Within r²SCAN, Mg<sub>2</sub>SnGeP<sub>4</sub> (space group I-4, no. 82) is found to have a bulk modulus B<sub>0</sub> of 67 GPa.
MgHgCd<sub>2</sub>S<sub>4</sub>(102) (space group I-42m, no. 121) was studied in r²SCAN+rVV10, where its E<sub>vac</sub> − E<sub>VBM</sub> equals 6.27 eV.
Ca<sub>4</sub>MgCu(511) (space group F-43m, no. 216) was studied in r²SCAN, where its γ<sub>surf</sub> equals 0.64 J m⁻².
Within HSE06, TiAs<sub>2</sub>O<sub>7</sub> (space group C2/c, no. 15) is found to have a magnetic moment of 0.00 μB/atom.
Y2Hf2N3 (space group R-3m) was studied in r²SCAN, for its lowest face, where its surface energy equals 1.32 J m⁻² and its WF equals 2.86 eV.
Within r²SCAN+rVV10, Er<sub>5</sub>Au<sub>2</sub>Bi (space group I4/mcm, no. 140) (remark: 4f levels left out) is found to have a calculated band gap of 0.00 eV.
Sr2NiNbO6 (space group I4/m) was studied in r²SCAN, where its E<sub>f</sub> equals -2.69 eV/atom.
Within r²SCAN, La2Ni4SnSb3 (space group P-4m2) is found to have a density ρ of 8.22 g/cm³, an energy relative to competing phases of 6 meV per atom, an atomization energy per atom of 4.46 eV/atom and an electronic density of states at the Fermi level N(E<sub>F</sub>) of 0.53 per eV per atom.
BiTh<sub>2</sub>N<sub>2</sub> (space group I4/mmm, no. 139) was studied in r²SCAN, where its V/N equals 23.5 Å^3/atom. Experiment gives it a volume of 22.62 Å³/atom (diffraction).
CaFeO3 (space group Pnma) was studied in r²SCAN, where its V/N equals 10.5 Å^3/atom.
A neutral Fe vacancy in Fe4CoAl5 (space group P4/mmm) was studied in r²SCAN, where its vacancy-induced change in total magnetic moment equals 2.2 μ_B.
Within DD-r²SCANH with spin-orbit coupling, BaYF<sub>5</sub> (space group C2/c, no. 15) is found to have a calculated band gap of 12.52 eV.
HgGa<sub>2</sub>Te<sub>2</sub> (space group R-3m, no. 166) was studied in r²SCAN, where its electron effective mass for density of states calculations equals 0.52 m0, its density of states effective mass of holes m<sub>dh</sub> equals 0.46 m0, its r²SCAN mean hole effective mass m<sub>h</sub>* equals 0.26 m0, its smallest vertical gap to the next band up among states near the conduction band edge equals 0.62 eV, its electron effective mass in the lightest direction equals 0.19 m0 and its heaviest principal electron mass equals 0.30 m0.
Na4MnO4 (space group P-1) was studied in harmonic phonons (r²SCAN+U, with PBEsol+U's Born charges), where its lowest ω<sub>opt</sub>(Γ) (r2SCAN+U, < 0 if imaginary) equals 105 cm-1, its highest zone-centre mode frequency from r²SCAN+U, neglecting LO–TO splitting equals 715 cm-1, its minimum phonon frequency over cell-doubling q-points calculated with r2SCAN+U (negative values indicate imaginary modes) equals 53 cm-1, its r2SCAN+U most negative phonon frequency (0 if no imaginary modes) equals 0 cm-1, its highest lattice vibrational frequency from r2SCAN with a Hubbard U correction equals 758 cm-1 and its r²SCAN+U mean phonon frequency ⟨ω⟩ equals 291 cm-1.
Within r²SCAN+U, Li<sub>2</sub>MnZrO<sub>4</sub> (space group I-4m2, no. 119) is found to have a density ρ of 4.45 g/cm³ and an energy relative to competing phases of 19 meV per atom.
Ti<sub>6</sub>TlSn (space group Pm-3, no. 200) was studied in r²SCAN, where its E<sub>f</sub> equals -0.20 eV/atom.
Ba<sub>2</sub>ThO<sub>4</sub> (space group Pbca, no. 61) was studied in r²SCAN, where its bulk modulus B<sub>0</sub> equals 92 GPa.
Within r²SCAN, Ti4V3 (space group P21/m) is found to have a modulus of rigidity of 41 GPa and an elastic modulus of 110 GPa.
beta-Lu<sub>2</sub>Si<sub>2</sub>O<sub>7</sub> was studied in r²SCAN+rVV10, where its magnetic moment equals 0.00 μB/atom.
Within r²SCAN, ZrCuSi (space group Pnma, no. 62) is found to have an elongation of the equilibrium morphology of 1, a flatness of the Wulff construction of 1.053, a Wulff area fraction of the main facet family of 23 %, an average surface energy of the equilibrium crystal shape of 1.96 J m⁻², a formation energy E<sub>f</sub> of 5 nm NPs of -0.473 eV/atom and an ECS sphericity of 0.96.
CsTmW<sub>2</sub>O<sub>8</sub> (space group C2/c, no. 15) was studied in HSE06, where its density ρ equals 8.14 g/cm³ and its energy relative to competing phases equals 62 meV per atom.
Within HSE06, Zn<sub>4</sub>TeSe<sub>2</sub>S (space group I-42m, no. 121) is found to have a calculated E<sub>g</sub>^dir of 2.33 eV, a bandgap calculated with spin–orbit coupling (SOC) of 2.19 eV, a density ρ of 5.09 g/cm³ and an energy relative to competing phases of 22 meV per atom.
Within r²SCAN, HfSi<sub>2</sub>O<sub>6</sub> (space group C2/c, no. 15) is found to have a self-trapped hole level depth of 2.38 eV, a hole self-trapping energy of 0.83 eV and an energy level above the VBM of a hole self-trapped on O of 2.38 eV.
Within r²SCAN, Ca3Al2Ge2 (space group Immm) is found to have a magnetic moment of 0.00 μB/atom.